Simulation summary

InRh$_2$NiC in No. 123, on the lattice of MgRh2NiC
functional: r2SCAN
net spin moment: 0.00 μB/atom

SrCu$_2$SiS$_4$ in No. 121
functional: PBEsol
incompressibility: 66 GPa

M'-type LuTaO$_4$, +2.4% biaxial strain in the (100) plane, other dimensions held
functional: optB88-vdW
calculated band-gap energy: 4.25 eV

MnPtCoNi5 in P4/mmm
functional: r2SCAN+rVV10
net spin moment: 1.21 μB/atom

PbSi3 in Fmm2, on the lattice of SnSi3
functional: vdW-DF2
density of states N(E) averaged over approximately E$_F$ ± 0.2 eV: 0.039 states/eV per atom

Ge$_3$Sb$_4$ in No. 227
functional: rev-vdW-DF2
E$_f$: 0.30 eV per atom

V$_3$Al in No. 223
functional: r2SCAN
volume per atom: 13.7 Å³/atom

NbV2Rh3 in P4/mmm
functional: PBEsol
elastic tensor component C$_{33}$: 395.4 GPa
elastic tensor component C$_{44}$: 129.4 GPa
direction-averaged Drude plasma frequency: 6.554 eV
intraband plasma frequency ω$_p$ (E ∥ ab): 6.874 eV
free-carrier plasma energy in the c direction: 5.860 eV
bulk resistivity × MFP, directional mean: 5.918 10⁻¹⁶ Ω m²

Sc$_2$CdGa in No. 225
functional: HSE06
remark: without LO-TO splitting
highest Γ-point phonon frequency: 214 cm^-1

TaV2N3 in P4/mmm
functional: MS1
E$_f$: -0.53 eV per atom

KNaLi$_2$Be$_4$P$_4$ in No. 12
functional: vdW-DF-cx
electron band mass: 0.44 mₑ

In$_3$N$_2$P in No. 156, +2% uniaxial strain along [11-20]
functional: PBEsol
remark: without LO-TO splitting
highest Γ-point phonon frequency: 529 cm^-1

Al$_2$O$_3$ in No. 148
functional: HSE06
volume per atom: 8.9 Å³/atom
observed: Al2O3 (R-3c): volume = 8.50 Å³/atom (diffraction)

CsMgSbBr$_6$ in No. 149, at 6 GPa
functional: HSE06
lowest optical-branch frequency at the BZ center (negative for an imaginary mode): -42.71 cm^-1

Be2GeSiP4 in I-4
functional: r2SCAN
calculated band-gap energy: 1.09 eV

6H-SiC, -1% biaxial strain in the (10-10) plane
functional: PBEsol+D3(BJ)
volume per atom: 10.0 Å³/atom
observed: unstrained SiC (6-layer polytype, P63mc): volume = 10.36 Å³/atom (diffraction)

Ga$_3$Bi$_3$Te$_4$Se$_2$ in No. 2
functional: MACE-MPA-0 (machine-learned potential)
incompressibility: 28 GPa

BaBeGeO$_4$ in No. 8
functional: PBEsol
volume per atom: 14.4 Å³/atom

Al3B2As5 in R3m
functional: HSE06
calculated band-gap energy: 1.27 eV

Ti$_3$S$_5$Se in No. 146
functional: r2SCAN+D3(BJ)
density: 3.612 g/cm3
mean nearest-neighbour (NN) spacing: 2.425 Å
lattice parameter a: 5.931 Å
lattice constant c: 17.33 Å
⟨d⟩ from the Ti site to its 6 NNs: 2.437 Å

Mg2NF in I41/amd
functional: DSH
calculated band-gap energy: 4.68 eV

Ba$_2$CdCu in No. 160
functional: TASK
density of states N(E) averaged over approximately E$_F$ ± 0.2 eV: 0.864 states/eV per atom
⟨v$_F$⟩: 3.845 10⁵ m/s

Mg4TeSe3 in Pm-3m, -1% biaxial strain in the (111) plane
functional: PET-OMat-S (machine-learned potential)
volume per atom: 22.1 Å³/atom

TiVRhPt in Pmmm
functional: HSE06
density of states N(E) averaged over approximately E$_F$ ± 0.4 eV: 0.757 states/eV per atom
alloy formation enthalpy from the P4/mmm parent compounds V$_2$RhPt and Ti$_2$RhPt: 22.10 meV atom⁻¹